Simulation summary

| formula | symmetry | functional | calculated VBM–CBM gap [eV] | experiment |
|---|---|---|---|---|
| Rb₂W(O₂)₄ | R3̄c, #167 | r2SCANh | 3.90 | - |
| Mg₄ZnO₅ | C2/m, #12 | HSE | 5.28 | - |
| Cu₃TaSe₃S | R3m, #160 | HSE | 2.57 | - |
| Ca₂La₂MgTi₃O₁₂ | P1̄, #2 | DD-r2SCANH with spin-orbit coupling | 4.23 | - |
| La₃AlO₆ | R3̄, #148 | HSE | 5.39 | - |
| orthorhombic inverse perovskite Sr₃SiO | - | HSE | 0.76 | optical gap = 0.84 eV (from a Tauc plot for a direct gap, at room temperature, by diffuse reflectance, on a pressed powder) |
| hexagonal perovskite Ba₅Ta₄O₁₅ | - | r2SCAN+rVV10 | 3.58 | band gap = 4.5 eV (powder, diffuse reflectance) |
| Zn₃BeS₄ | I4̄2m, #121 | HSE | 4.06 | - |
| TiW₂O₈ | C2/m, #12 | an optimally tuned hybrid with spin-orbit coupling | 4.29 | - |
| CaLaAlO4 | Cmcm | HSE | 4.76 | - |
| Ag₂InGaTe₄ | I4̄, #82 | r2SCAN+rVV10 | 0.66 | AgGa0.5In0.5Te2 (alloy, I-42d): band gap = 1.16 eV (film, 295 K, optical absorption edge) |
| Y4Zr3O12 | P-1 | DD-RSH-CAM with spin-orbit coupling | 7.16 | - |